DFT results

Formula; Space group; System; experimental value; Method; Remark; Result
wurtzite ZnO alloyed with Ca at 16.7% of the cation sites; -; cell and ions relaxed to zero stress, single Zn40Ca8O48 SQS cell; -; r²SCAN; not checked against measurements; "cell parameter a 3.327 Å; unit-cell edge c 5.237 Å"
Ge-doped rocksalt Al0.75Sc0.25N with Ge on 6.25% of cation sites and charge-compensating cation vacancies on 2.08%; -; cell and ions relaxed to zero stress, single Al32Sc12Ge3N48 SQS cell; -; r²SCAN; not checked against measurements; cell parameter a 4.184 Å
anatase TiO2 supercell of 8 formula units with 1 Ti replaced by Y and 1 Li added interstitially; -; lowest-energy arrangement identified, unstressed, Cm, a ≤ b in the ideal anatase setting; -; LDA; "not checked against measurements; functionals give different space groups"; "lattice parameter along the a axis 3.757 Å; b-axis lattice constant 3.833 Å; cell parameter along the c axis 9.885 Å; Vf.u. 35.59 Å^3; maximum absolute deviation of the lattice angles α, β, γ from 90° 0.2 °"
polar orthorhombic ZrO2 (space group Pca2_1) with 6.25% of the cations replaced by La and 6.25% by Ta; -; cell and ions relaxed to zero stress, single Zr28La2Ta2O64 SQS cell; -; r2SCAN+rVV10; not checked against measurements; "cell parameter a 5.290 Å; b lattice parameter 5.097 Å; unit-cell edge c 5.114 Å"
Pd2Si; P-62m; -; a = 6.528, c = 3.437 Å (Fe2P type); PBEsol; -; "unit-cell edge length a 6.4622 Å; unit-cell edge length c 3.4525 Å"
polar orthorhombic (Pca21) ZrO2 with Y on 6.25% of the cation sites, Sc on 6.25% of the cation sites and compensating vacancies on 3.12% of the O sites; -; stress-free, one quasi-random Zr28Y2Sc2O62 cell; -; r2SCAN+rVV10; "not checked against measurements; a more distorted form of the stress-free polar phase is lower"; "cell parameter a 5.263 Å; b lattice parameter 5.075 Å; unit-cell edge c 5.121 Å"
D022 HfGa3; -; -; a = 3.881, c = 9.032 Å (diffraction); RPBE; -; "unit-cell edge length a 3.937 Å; unit-cell edge length c 9.175 Å"
Os; P63/mmc; -; a = 2.74 Å (hexagonal); r²SCAN; -; "unit-cell edge length a 2.740 Å; unit-cell edge length c 4.322 Å"
B2 ScPd; -; -; a = 3.283 Å (CsCl type); PBEsol; -; unit-cell edge length a 3.2666 Å
GaN constrained to the flat-layered hexagonal structure and containing 12.5% Ca on a cation basis plus compensating V_N on 4.17% of the N sublattice; -; cell and ions relaxed to zero stress, single Ga42Ca6N46 SQS cell; -; r²SCAN; not checked against measurements; "cell parameter a 3.383 Å; unit-cell edge c 4.714 Å"
wurtzite-type AlN with strontium substituted on 4.17% and silicon on 4.17% of the cation sites; -; cell and ions relaxed to zero stress, single Al44Sr2Si2N48 SQS cell; -; r²SCAN; not checked against measurements; "cell parameter a 3.133 Å; unit-cell edge c 5.025 Å"
the 180° domain wall on (11-20) in wurtzite Al0.500Mg0.250Zr0.250N; -; the armchair inversion boundary, one random arrangement of 240 sites; -; r2SCAN+rVV10; -; "monodomain lattice parameter a 3.330 Å; monodomain lattice parameter c 4.988 Å"
Ta2N; P-3m1; -; a = 3.048, c = 4.918 Å (Mo2C type, pseudohexagonal); RPBE; -; "unit-cell edge length a 3.115 Å; unit-cell edge length c 4.909 Å"
wurtzite Ga0.75Sc0.25N alloyed with Y at 12.5% of the cation sites; -; cell and ions relaxed to zero stress, single Ga30Sc12Y6N48 SQS cell; -; PBEsol; not checked against measurements; "cell parameter a 3.362 Å; unit-cell edge c 5.180 Å"
layered hexagonal (held flat) AlN with Zn on 8.33% of the cation sites and Si on 8.33% of the cation sites; -; clamped to the wurtzite phase's (0001) plane at -1% biaxial strain, one quasi-random Al40Zn4Si4N48 cell; -; LDA; not checked against measurements; "cell parameter a 3.053 Å; unit-cell edge c 4.485 Å"
polar orthorhombic HfO2 (space group Pca2_1) with 6.25% of the cations replaced by Al and 6.25% by V; -; cell and ions relaxed to zero stress, single Hf28Al2V2O64 SQS cell; -; r2SCAN+rVV10; not checked against measurements; "cell parameter a 5.290 Å; b lattice parameter 4.962 Å; unit-cell edge c 5.027 Å"
NaCl-type GaN with 8.33% Zn and 8.33% Si substitution on the cation sublattice; -; cell and ions relaxed to zero stress, single Ga40Zn4Si4N48 SQS cell; -; r2SCAN+rVV10; not checked against measurements; cell parameter a 4.195 Å
zinc-blende-type AlN alloyed with Zn and Ta at cation fractions of 33.3% and 16.7%, respectively; -; cell and ions relaxed to zero stress, single Al24Zn16Ta8N48 SQS cell; -; PBEsol; not checked against measurements; cell parameter a 4.516 Å
Hf-doped rocksalt GaN with Hf on 6.25% of cation sites and charge-compensating cation vacancies on 2.08%; -; cell and ions relaxed to zero stress, single Ga44Hf3N48 SQS cell; -; r²SCAN; not checked against measurements; cell parameter a 4.248 Å
wurtzite Al0.75Sc0.25N with silicon substituted on 6.25% of cation sites and a compensating cation-vacancy concentration of 2.08% of cation sites; -; (0001) film, equibiaxial strain +3%, one SQS realization, cell contents Al32Sc12Si3N48; -; PBEsol; not checked against measurements; "cell parameter a 3.315 Å; unit-cell edge c 4.793 Å"
polar orthorhombic (Pca21) ZrO2 with Gd on 3.12% of the cation sites, Ga on 3.12% of the cation sites and compensating vacancies on 1.56% of the O sites; -; stress-free, one quasi-random Zr30GdGaO63 cell; -; HSE06; not checked against measurements; "cell parameter a 5.265 Å; b lattice parameter 5.068 Å; unit-cell edge c 5.098 Å"
ZB ZnO containing 33.3% calcium (cation basis); -; cell and ions relaxed to zero stress, single Zn32Ca16O48 SQS cell; -; LDA; not checked against measurements; cell parameter a 4.676 Å
polar orthorhombic (Pca21) ZrO2 with Nd on 6.25% of the cation sites and compensating vacancies on 1.56% of the O sites; -; (111) film at 0% biaxial strain, one quasi-random Zr30Nd2O63 cell; -; LDA; not checked against measurements; "cell parameter a 5.228 Å; b lattice parameter 5.040 Å; unit-cell edge c 5.075 Å"
Ta3Be2; P4/mbm; -; a = 6.5, c = 3.32 Å (U3Si2 type); RPBE; -; "unit-cell edge length a 6.5515 Å; unit-cell edge length c 3.3696 Å"